Simulation summary

Fe2Ni (P-3m1) by rSCAN => net spin moment 2.11 μB per atom
ordered ScIn0.5Ga0.5O3 (R3), +2.4% strain along the [11-20] axis, no transverse cell relaxation by GGA-PBEsol => calculated VBM–CBM gap 3.04 eV
PbCdSe2 (Cm) by mBJ => directionally averaged hole effective mass (harmonic mean) 0.220 m₀
WCrSiN (Pmm2) by LDA => atomic volume 11.4 Å3/atom
MgZnO2 (P3m1), +3.6% biaxial strain in the (0001) plane, other dimensions held by GW (G0W0@PBE) => calculated direct band gap 3.038 eV; vs lab value: MgZnO2 (alloy, P63mc): band gap 4.5 eV (film)
MnP-type NiSi (Pnma), -1% biaxial strain in the (100) plane by GGA-PBEsol => N(E) within ~0.2 eV of EF 0.287 states/eV per atom
ScNbO4 (P-4m2), 4 GPa by GGA-PBE (remark: doubtful) => average electron effective mass 0.63 m₀
Mg5ZnO6 (Cm) by GGA-PBEsol => average electron effective mass 0.32 m₀
IrCo5 (Amm2), -1% biaxial strain parallel to (100) by SevenNet-l3i5 (machine-learned potential) => E(ε) − E(0) 3.051 meV per atom, average in-plane stress (tensile positive) -4.310 GPa
willemite-II Si3N4, -1% strain applied along the [001] axis by GGA-PBE => atomic volume 9.7 Å3/atom; vs lab value: unstrained Si3N4 (P63/m): volume 10.42 Å³/atom (diffraction)
corundum-type V2O3 (R-3c), +2% strain applied along the [1-100] axis by HSE06 => net spin moment 0.00 μB per atom
LaSc2N3 (P-3m1) by r²SCAN => minimum optical phonon frequency ω_min at the Γ point (imaginary modes negative) 80.24 cm^-1